DFT results

HSE06 run on La2Ni2AsP (P-6m2), (11-20) surface, 4.1 Å film (remark: doubtful: this k-mesh is coarse for a metal) finished: electron affinity = 2.75 eV
HSE06 run on S2 Zr1, (001)-oriented film, thickness ≈ 13 Å, Te substituted for the outermost S (remark: doubtful: the k-points may have missed a band edge, or a crossing of bands) finished: electron affinity = 4.98 eV
HSE06 run on Sr3As2 (Immm), (010) surface, 8.9 Å film finished: electron affinity = 2.69 eV
HSE06 run on tetragonal Ca1 Rb1 Sb1 (P4/nmm), (1 0 0) facet, 13.3 Å thick finished: electron affinity = 2.28 eV
mBEEF run on Ba2HgO2Br2 (C2/m), (010) surface, 6.4 Å film finished: electron affinity = 1.87 eV
WC run on monoclinic As3 Ga5 N1 P1 (Cm), (0 1 0) facet, 3.8 Å thick finished: electron affinity = 3.40 eV
r2SCAN run on Fr2 I4 Sn1, (100)-oriented film, thickness t ≈ 12 Å (ordered-cell indices), Br substitution at the outermost I sites finished: electron affinity = 3.04 eV
r²SCAN+rVV10 run on orthorhombic Mg1 O3 V1 (Cmcm), (0 1 0) facet, 10.1 Å thick finished: electron affinity = 3.62 eV
PBEsol run on tetragonal In1 Mg2 Na1 Se4 (I4̄2m), (1 0 0) facet, 12.5 Å thick finished: electron affinity = 4.27 eV
PBEsol run on SrW2O6 (C2/m), (010) surface, 17.6 Å film finished: electron affinity = 4.64 eV
PBEsol run on rhombohedral Cl6 In1 Li2 Rb1 (R3̄), (112̄0) facet, 9.6 Å thick finished: electron affinity = 4.04 eV
HSE06 run on Y2ScAlO6 (R-3), (11-20) surface, 10.9 Å film finished: electron affinity = 1.77 eV
HISS run on tetragonal Al4 In1 N5 (I4̄), (1 0 0) facet, 3.5 Å thick finished: electron affinity = 4.80 eV
rev-vdW-DF2 run on rhombohedral Cl6 Li2 Rb1 Y1 (R3̄), (112̄0) facet, 9.7 Å thick finished: electron affinity = 2.95 eV
r2SCAN run on rhombohedral I2 Rb1 Tl1 (R3̄m), (101̄0) facet, 5.8 Å thick (remark: doubtful: a label or description may not fit the structure that was computed) finished: electron affinity = 2.38 eV
GAM run on trigonal Fr2 I6 Th1 (P3̄m1), (101̄0) facet, 14.5 Å thick finished: electron affinity = 3.03 eV
r²SCAN+D3(BJ) run on Ge1 S1 Se1, 2D form (remark: doubtful) finished: electron affinity = 3.90 eV
r2SCAN run on rhombohedral As2 Li4 Sr1 (R3̄m), (112̄0) facet, 10.9 Å thick finished: electron affinity = 2.60 eV
SCAN run on orthorhombic Cd1 S1 (Pmmn), (0 1 0) facet, 19.1 Å thick finished: electron affinity = 4.41 eV [experiment: Cd1 S1 (P63mc): electron affinity = 4.8 eV (single crystal, photoemission)]
HSE06 run on monoclinic Cu2 Hf1 S3 (C2/m), (1 1 0) facet, 10.8 Å thick finished: electron affinity = 4.30 eV
LDA run on orthorhombic Al2 In1 Sb3 (Imm2), (0 1 0) facet, 20.0 Å thick finished: electron affinity = 4.10 eV
PBEsol run on monoclinic Cr1 La2 O6 (C2/c), (0 0 1) facet, 16.0 Å thick finished: electron affinity = 3.30 eV
HSE06 run on orthorhombic Ge1 Pd1 S3 (Cmc2₁), 2D form, 2 layers thick finished: electron affinity = 4.46 eV
SOGGA run on rhombohedral Pb2 Se1 Te1 (R3m), (112̄0) facet, 6.5 Å thick finished: electron affinity = 3.59 eV